Computed values

We ran rev-vdW-DF2 on ilmenite KSbO3 and found that its calculated band gap is 2.56 eV.

Measurements on unstrained NaBiO3 (R-3) find a band gap of 2.62 eV. We ran DFT (PBEsol) on ilmenite NaBiO3 ([11-20], [1-100] shear strain component = +1.8%) and found that its calculated band gap is 1.20 eV.

We ran hybrid DFT (HSE06) on NaGaS2 (P-6m2) and found that its calculated band gap is 0.00 eV.

We ran HSE06@PBE on GeSiO4 (C2) (-0.75% biaxial strain in the (001) plane) and found that its calculated band gap is 5.92 eV.

When HfZr2TiO8 (R-3m, #166) is calculated with DFT (PBEsol), the calculated band gap is 1.96 eV.

When Y2InN3 (Immm, #71) is calculated with SCAN, the calculated band gap is 1.71 eV.

We ran DFT (PBEsol) on Ta3Nb5N8 (P3m1, #156) ((0001) biaxial strain, ε_∥ = +3%, ε_⊥ = 0) and found that its calculated band gap is 0.00 eV.

When MnSe (NaCl type, Fm-3m) is measured, the band gap is 2.5 eV. When MnSe (P6_3/mmc, #194) is calculated with HSEsol, the calculated band gap is 1.51 eV.

When K2CuSb (Cmcm) (+2% biaxial strain in the (001) plane, other dimensions held) is calculated with DFT (PBEsol), the calculated band gap is 1.06 eV.

We ran DFT (PBE) on alpha-NaS (P-62m, #189) and found that its calculated band gap is 0.89 eV.

Measurements on unstrained CaF2 (Fm-3m) find a band gap of 11.8 eV. When α-CaF2 ([001], [110] shear strain component = +6.75%) is calculated with HSEsol, the calculated band gap is 9.39 eV.

We ran DFT (PBE) on MnFeO3 (R3c) and found that its calculated band gap is 0.00 eV.